Computed values

Q: What does rev-vdW-DF2 give for Hf2ZrTi3N6 (Cm) (+2% biaxial strain in the (001) plane)?
A: The V/N is 11.0 Å3/atom.

Task: estimate the SevenNet-l3i5 (machine-learned potential) result for Al₃As₂Sb (#156) ([11̄00] axis strained uniaxially by -1.5%).
Answer: strain-induced change in total energy 1.303 meV atom⁻¹ and uniaxial normal stress (compression negative) -1.076 GPa

Q: What does DFT-PBE give for Nb₂TaN₃ (#31)?
A: The V/N is 10.9 Å3/atom.

Q: What does PBE+D3(BJ) give for SnSeTe (#156) ([11̄00] axis strained uniaxially by -0.75%)?
A: The lattice constant a is 4.094 Å, the unit-cell edge length c is 5.572 Å, the mass per unit volume is 6.650 g/cm3, the ⟨dNN⟩ is 2.886 Å, the shortest center-to-vertex distance in the Te coordination polyhedron is 2.966 Å and the longest center-to-vertex distance in the Te coordination polyhedron is 3.242 Å.

Task: estimate the DFT-PBE result for Ni₂PtMn (#25) (-0.8% isotropic strain within the (010) plane).
Answer: V/N 12.6 Å3/atom

Q: What does DFT (LDA) give for ordered RuGe₀.₅Si₀.₅ (#4) (remark: doubtful: the gap is so narrow that the bands may be crossed or inverted)?
A: The computed band-gap energy is 0.14 eV.
When RuGe0.5Si0.5 (alloy, P213) is measured, the band gap is 0.2 eV (electrical transport).

Q: What does DFT-r2SCAN give for LiInO (#12) (at 4 GPa)?
A: The V/N is 15.3 Å3/atom.

Q: What does PET-OMAD-S (machine-learned potential) give for ZrHfCN (#160) (-1.5% isotropic strain within the (0001) plane)?
A: The strain-induced change in total energy is 7.858 meV atom⁻¹ and the avg. in-plane stress (+ = tension) is -7.075 GPa.

Task: estimate the LAK result for CrB-type CaSi (#63).
Answer: DOS near EF (about ±0.2 eV) 0.339 states/eV per atom and mean Fermi speed 4.000 10⁵ m/s

Q: What does PBE0 give for Hf3SnO8 (P-4m2)?
A: The computed band-gap energy is 4.61 eV.

Q: What does CHGNet 0.3.0+D3(BJ) (machine-learned potential) give for Bi2Te3 (R-3m) (+1% biaxial strain in the (0001) plane, other dimensions held)?
A: The strain-induced change in total energy is 1.538 meV atom⁻¹ and the avg. in-plane stress (+ = tension) is 0.682 GPa.

Task: estimate the DFT-PBE result for Na2Bi2S3Te (Cm).
Answer: computed band-gap energy 1.10 eV

Q: What does DFT-PBE give for ordered Sn₀.₅Ge₀.₅O₂ (#71)?
A: The mass per unit volume is 6.321 g/cm3, the ⟨dNN⟩ is 1.950 Å, the lattice constant a is 6.607 Å, the cell parameter along the b axis is 6.616 Å and the unit-cell edge length c is 12.28 Å.

Q: What does LAK give for ordered Sn₀.₂₅Si₀.₇₅ (#115)?
A: The V/N is 24.0 Å3/atom.

Task: estimate the DFT-PBE result for MoV₂HfN₄ (#10) (-1.6% isotropic strain within the (001) plane).
Answer: V/N 9.7 Å3/atom

Task: estimate the DFT-r2SCAN result for TiBi₂PbO₆ (#155) (at 6 GPa).
Answer: V/N 15.3 Å3/atom

Q: What does DFT-HSE06 give for ZrSc₂SrO₆ (#14)?
A: The computed band-gap energy is 4.50 eV.

Task: estimate the WC result for β-quartz SiO₂ ([0001] axis strained uniaxially by -1%).
Answer: computed direct band gap 6.005 eV
Experiment gives unstrained SiO2 (P42/mnm) an optical gap of 8.75 eV (single crystal, 290 K, optical absorption threshold).

Task: estimate the rSCAN result for CuZr (Pm-3m).
Answer: DOS near EF (about ±0.2 eV) 1.394 states/eV per atom, mean Fermi speed 2.911 10⁵ m/s and largest local magnetic moment (spin contribution) 0.000 μB

Task: estimate the DFT-PBE result for Co₅Tm₉Si₈ (#71).
Answer: V/N 18.1 Å3/atom

Q: What does DFT-PBEsol give for As3SbSeTe5 (Cm)?
A: The ΔEf is -0.05 eV/atom.

Task: estimate the LAK result for AgMo (#65) ([001] axis strained uniaxially by -1%).
Answer: V/N 17.3 Å3/atom

Task: estimate the DFT-PBEsol result for Pb₃Si₅C₄ (#156) (at 4 GPa).
Answer: V/N 16.3 Å3/atom

Q: What does MACE-MPA-0 (machine-learned potential) give for B6N5P (Cm) (+2% biaxial strain in the (010) plane)?
A: The strain-induced change in total energy is 11.38 meV atom⁻¹ and the avg. in-plane stress (+ = tension) is 12.84 GPa.